First-principles data

HSE06 predicts that YSi2 in P6/mmm has a density of states within about 0.4 eV of the Fermi level of 0.468 states/eV per atom.
TM predicts that a Ge-on-Pb substitution (6-fold site) in Pd₃Pb₂Se₂ (palladium lead selenide) in R-3m, #166 (1 in 8) has a density of states within about 0.4 eV of the Fermi level of 0.387 states/eV per atom.
PBEsol gives the Ru-Ir-Rh-Co compound Ru₄IrRhCo₈ in Pm, #6 a mean distance from Ir to its 12 nearest neighbours of 2.607 Å and a mean distance from Rh to its 12 nearest neighbours of 2.610 Å.
GAM gives a C-on-O substitution (next to 1 Ir) in Ba₂IrO₄ (barium iridium oxide) in I4/mmm, #139 (1 in 20) a density of states within about 0.4 eV of the Fermi level of 0.486 states/eV per atom.
Experimentally, ErPd2Si2 (I4/mmm) has an ordered moment of 8.2 μB (for Er, 166Er Mössbauer hyperfine field). PBEsol+SOC gives ErPd2Si2 in I4/mmm a density of states within about 0.2 eV of the Fermi level of 1.626 states/eV per atom, a largest spin moment on one atom of 2.394 μB and a largest orbital moment on one atom, in size of 3.205 μB.
PBEsol gives the Co-Cu compound CoCu₂ in I4/mmm, #139 a calculated band gap of 0.0 eV.
PBEsol predicts that a neutral Ta antisite on the Ti site in Ti₂TaSi₆ (titanium tantalum silicide) in C222, #21 (36-atom cell, from the pure elements) has a formation energy of 0.1 eV.
HSE06 gives Se substituting for S (next to 4 Zn) in MgZn2S3 in P31m (1 in 18) a calculated widest gap near the Fermi level of 3.662 eV and a calculated gap between filled and empty levels of 3.662 eV.